{"formula": "TiSiC2", "sg": "No. 160", "case": "neutral carbon on the titanium site (C_Ti), pure-element reservoirs, 64-atom supercell", "xc": "DFT-LDA", "remark": "doubtful: it includes the strain energy of another functional's geometry", "ΔE_f [eV]": 4.32}
{"formula": "GaAl5Sb4As2", "sg": "No. 6", "xc": "r2SCAN meta-GGA", "volume per atom [Å³ per atom]": 27.1}
{"formula": "monoclinic InSe", "case": "isolated sheet, 2 monolayers", "xc": "PBE+D3", "computed E_gap [eV]": 1.47, "experiment": "InSe (gamma, layered, R3m): optical gap 1.9 eV (few layers, 2 layers, photoluminescence)"}
{"formula": "PbSbAsO6", "sg": "No. 149", "xc": "MACE-MPA-0 (machine-learned potential)", "speed of sound (shear waves, polycrystal) [km/s]": 2.703, "Debye temperature (elastic) [K]": 370.3}
{"formula": "Nb2MoSi6", "sg": "No. 21", "case": "tantalum on the niobium site (Ta_Nb), 25% Ta doping", "xc": "DFT (PBEsol)", "DOS within ~0.4 eV of E_F [states/eV per atom]": 0.311}
{"formula": "NiZnAs2Te2", "sg": "No. 31", "case": "(1 0 0) surface, film thickness 6.5 Å", "xc": "DFT (PBE)", "workfunction [eV]": 4.53}
{"formula": "GeS2", "case": "isolated sheet", "xc": "PBEsol+D3(BJ)", "computed widest band gap in the vicinity of the Fermi level [eV]": 1.446, "computed electronic gap between occupied and empty levels [eV]": 1.446}
{"formula": "InTe", "sg": "No. 160", "xc": "DFT-LDA", "remark": "doubtful: the gap is so narrow that the bands may be crossed or inverted", "computed min. direct gap [eV]": 0.098, "experiment": "InTe (I4/mcm): band gap 0.22 eV (polycrystal, optical absorption)"}
{"formula": "MgZnO2", "sg": "No. 166", "case": "biaxial ε_∥ = -3% in (0001) ∥ {111}_cubic", "xc": "DFT (PBEsol)", "computed widest band gap in the vicinity of the Fermi level [eV]": 2.723, "computed electronic gap between occupied and empty levels [eV]": 2.723, "experiment": "Mg0.5Zn0.5O (alloy): band gap 4.5 eV (film)"}
{"formula": "Hf4S5Se2Te", "sg": "No. 8", "xc": "DFT (PBE)", "volume per atom [Å³ per atom]": 25.1}
{"formula": "Th2SiGeO8", "sg": "No. 119", "xc": "MACE-MPA-0 (machine-learned potential)", "volume per atom [Å³ per atom]": 14.2}
{"formula": "LiMg2Pt", "sg": "Fm-3m", "xc": "r²SCAN+rVV10", "DOS within ~0.4 eV of E_F [states/eV per atom]": 0.327}
{"formula": "InGa2Al2Sb5", "sg": "R3m", "case": "(11-20) surface, 8.8 Å film", "xc": "r2SCAN meta-GGA", "conduction band minimum below the vacuum level [eV]": 3.93}
{"formula": "Cd3ZnS4", "sg": "No. 156", "case": "antimony on the zinc site (Sb_Zn), ε_biaxial = -2.4%, strain plane (0001) in the ordered-cell basis, doping level 1/4", "xc": "DFT (PBE)", "remark": "doubtful: the moment doesn't fit the electron count, so bands are partly filled on this k-mesh", "M_tot per cell [μB]": 0.667, "largest on-site spin moment [μB]": 0.471}
{"formula": "LiAlO2", "sg": "P41212", "case": "Na substituting for Li, 1 in 8", "xc": "DFT (PBE)", "lattice parameter along the a axis [Å]": 5.260, "unit-cell edge length c [Å]": 6.409, "⟨d⟩ from the doped site to its 4 NNs [Å]": 2.223, "relative change in volume per atom [%]": 2.906}
{"formula": "stishovite (SiO2)", "case": "(1 0 0) surface, film thickness 12.7 Å", "xc": "HSE06@PBE", "conduction band minimum below the vacuum level [eV]": 3.43, "experiment": "SiO2 (amorphous): electron affinity 0.9 eV (300 K, approximate)"}
{"formula": "In4P2AsSb", "sg": "No. 111", "case": "tellurium on the antimony site (Te_Sb), site fraction 1/4", "xc": "PET-OMat-S (machine-learned potential)", "substitution energy E_sub [eV]": -0.54}
{"formula": "chalcopyrite CuAlS2", "sg": "I-42d", "case": "(110) surface, 9.4 Å film", "xc": "DFT (PBE)", "surface energy γ [J/m2]": 0.49}
{"formula": "Mg3InGaO6", "sg": "No. 160", "xc": "HSE06@PBE", "computed widest band gap in the vicinity of the Fermi level [eV]": 3.692, "computed electronic gap between occupied and empty levels [eV]": 3.692}
{"formula": "Sc2O3", "sg": "R-3c", "case": "(0001) surface, 7.2 Å film", "xc": "r2SCAN meta-GGA", "mean nearest-neighbor separation [Å]": 2.034, "film thickness measured between the outermost atomic centers [Å]": 4.619, "shortest interatomic distance d_min [Å]": 1.961}
{"formula": "α-GeSe", "sg": "Pnma", "case": "sheet, 2 layers", "xc": "rev-vdW-DF2", "conduction band minimum below the vacuum level [eV]": 3.73, "experiment": "GeSe (Pnma): electron affinity 4.27 eV (ionisation energy less the band gap)"}
{"formula": "wurtzite BN", "case": "(10-10) surface, film thickness 6.6 Å", "xc": "HSEsol", "IP [eV]": 6.53}
{"formula": "LuLaTe6", "case": "isolated sheet", "xc": "DFT (PBE)", "lattice parameter along the a axis [Å]": 4.368, "vertical distance between the top and bottom atoms [Å]": 9.306}
{"formula": "SnSb", "sg": "I-4m2", "case": "(100) surface, 8.9 Å film", "xc": "DFT (PBEsol)", "remark": "doubtful", "DOS within ~0.2 eV of E_F [states/eV per atom]": 0.413}
{"formula": "ZrSn2Se5S", "case": "sheet", "xc": "WC", "IP [eV]": 6.01}
{"formula": "WS2", "sg": "No. 194", "case": "neutral lithium at an interstitial site (Li_i), W-rich case, periodic cell with 24 atoms", "xc": "DFT (PBEsol)", "remark": "doubtful: it includes the strain energy of another functional's geometry", "ΔE_f [eV]": -0.06}
{"formula": "Na2ClBr", "sg": "No. 166", "case": "neutral sodium self-interstitial (Na_i), 28-atom supercell", "xc": "DFT (PBE)", "largest host-atom relaxation distance [Å]": 0.478}
{"formula": "Na2HgO2", "case": "(110)-cut slab, ~7 Å thick, outermost Hg replaced by Cu", "xc": "DFT (PBE)", "workfunction [eV]": 4.25}
{"formula": "GeSi3O8", "sg": "No. 10", "case": "neutral silicon on the germanium site (Si_Ge), pure-element reservoirs, 48-atom supercell", "xc": "DFT (PBEsol)", "ΔE_f [eV]": -3.24}
{"formula": "Al7PAs6", "sg": "Cm", "case": "Cd substituting for Al (site 1 of 4), 1 in 14", "xc": "DFT (PBEsol)", "remark": "doubtful: it includes the strain energy of another functional's geometry", "substitution energy E_sub [eV]": 1.59}
{"formula": "GeSiO4", "sg": "No. 65", "case": "neutral silicon monovacancy (V_Si), 24-atom supercell", "xc": "DFT (PBEsol)", "remark": "doubtful: the moment doesn't fit the electron count, so bands are partly filled on this k-mesh", "computed widest band gap in the vicinity of the Fermi level [eV]": 3.026, "computed electronic gap between occupied and empty levels [eV]": 0.000}
{"formula": "CoPd", "sg": "No. 166", "case": "(11-20) surface, film thickness 6.7 Å", "xc": "CHGNet 0.3.0 (machine-learned potential)", "surface energy γ [J/m2]": 1.28}